[HISS] Sc2Te [I4/mmm], (001) in-plane biaxial strain of +3%: calculated band gap = 0.00 eV
[sX-LDA] gamma-trisilicon tetranitride [Fd-3m], (111) in-plane biaxial strain of +1%: calculated band gap = 4.33 eV [experiment: unstrained Si3N4 (Fd-3m): band gap = 5.05 eV]
[hybrid DFT (HSE06)] BeZn2CdSeTe3 [Pm], P = 8 GPa: calculated band gap = 2.02 eV
[DFT (LDA)] In3Ga2P3Bi2 [R3m]: calculated band gap = 0.00 eV